formula, space group, case, theory, cell volume per atom [Å³ per atom], measured
ordered Hf0.5Ti0.5Si2O6, "C2, no. 5", -, DFT-HSE06, 12, -
ScPtAl, "Pnma, no. 62", -, DFT-r2SCAN, 17, -
Cu2SBr, I-42d, -, DFT-r2SCAN, 20, -
β-FeB, Pnma, -, DFT-r2SCAN, 8, "volume = 8.23 Å³/atom (300 K, diffraction)"
MnAl15Sb12As4, "R3m, no. 160", -, r2SCAN+rVV10, 28, -
copper germanium telluride, "Imm2, no. 44", -, DFT (LDA), 25, -
Nb3Au, Pm-3n, -, r2SCAN+rVV10, 18, volume = 17.56 Å³/atom (diffraction)
Y3Te2Se, C2/m, -, DFT-PBEsol, 26, -
In16Nb15WO48, "P1, no. 1", -, r2SCAN+rVV10, 17, -
Ba3SnN, "P4/mmm, no. 123", spin polarization neglected, DFT-r2SCAN, 34, -
CaLa2CoO6, "R-3, no. 148", -, DFT-r2SCAN, 13, -
magnesium tetrahydroaluminate, "P-3m1, no. 164", -, r2SCAN+rVV10, 12, -
AsTeSe, "C2/m, no. 12", -, rev-vdW-DF2, 28, -
Ca5Au2Sb, "I4/mcm, no. 140", -, r2SCAN+rVV10, 28, -
TlAuBr3, "Cmc2_1, no. 36", -, HSE06+D3, 32, -
Sr3Cu2Sc2O5S2, "I4/mmm, no. 139", -, DFT-r2SCAN, 15, volume = 15.42 Å³/atom (diffraction)